DFT results

Rb4GeP4S12 [C2/c] by vdW-DF3-opt2 → volume 26.3 Å³/atom; vs expt.: volume 27.35 Å³/atom (293 K, diffraction)
Bi2Pb3S6 [Cmcm] by rVV10 → volume 27.0 Å³/atom; vs expt.: volume 25.89 Å³/atom (diffraction)
EuPO4 [P21/c] by HSE06 → elastic constant C33 178 GPa, elastic constant C44 58.2 GPa, elastic constant C66 55.0 GPa
bertrandite (Be4Si2O9H2) by revPBE → energy of formation -2.33 eV/atom